{"compound": "ScNi", "space_group": "No. 221", "system": "pressure: 12 GPa", "method": "PET-OMAD-S (machine-learned potential)", "remark": "without LO-TO splitting", "highest optical phonon frequency at Γ [cm^-1]": 238}
{"compound": "AlBP2", "space_group": "No. 115", "method": "PET-OMAD-S (machine-learned potential)", "remark": "without LO-TO splitting", "highest optical phonon frequency at Γ [cm^-1]": 654}
{"compound": "HfNbC2", "space_group": "No. 187", "method": "DFT-PBEsol", "remark": "without LO-TO splitting", "highest optical phonon frequency at Γ [cm^-1]": 676}
{"compound": "hcp scandium", "system": "-4.5% uniaxial deformation along [0001]", "method": "DFT-PBEsol", "remark": "without LO-TO splitting", "highest optical phonon frequency at Γ [cm^-1]": 271, "measured": "unstrained Sc (P63/mmc): highest zone-centre phonon 230.5 cm⁻¹ (inelastic neutron scattering)"}
{"compound": "defect chalcopyrite cadmium gallium telluride", "method": "PET-OMAD-S (machine-learned potential)", "remark": "without LO-TO splitting", "highest optical phonon frequency at Γ [cm^-1]": 216, "measured": "highest zone-centre phonon 234 cm⁻¹ (Raman scattering)"}
{"compound": "Al2AsSb", "space_group": "No. 115", "system": "-2.4% uniaxial deformation along [001]", "method": "DFT-PBEsol", "remark": "without LO-TO splitting", "highest optical phonon frequency at Γ [cm^-1]": 353}
{"compound": "Pt2CuAl", "space_group": "No. 156", "method": "EAM (force field)", "remark": "without LO-TO splitting", "highest optical phonon frequency at Γ [cm^-1]": 277}
{"compound": "TaNb2CN2", "space_group": "No. 156", "method": "DFT-PBEsol", "remark": "without LO-TO splitting", "highest optical phonon frequency at Γ [cm^-1]": 684}
{"compound": "WGeSi", "space_group": "Fdd2", "method": "DFT-PBEsol", "remark": "without LO-TO splitting", "highest optical phonon frequency at Γ [cm^-1]": 342}
{"compound": "Zr3HfN4", "space_group": "Cmmm", "method": "DFT-PBEsol", "remark": "without LO-TO splitting", "highest optical phonon frequency at Γ [cm^-1]": 518}
{"compound": "Ti2MoCN2", "space_group": "No. 107", "method": "PET-OMat-S (machine-learned potential)", "remark": "without LO-TO splitting", "highest optical phonon frequency at Γ [cm^-1]": 685}
{"compound": "YTiGa", "space_group": "No. 129", "method": "DFT-r2SCAN", "remark": "without LO-TO splitting", "highest optical phonon frequency at Γ [cm^-1]": 251}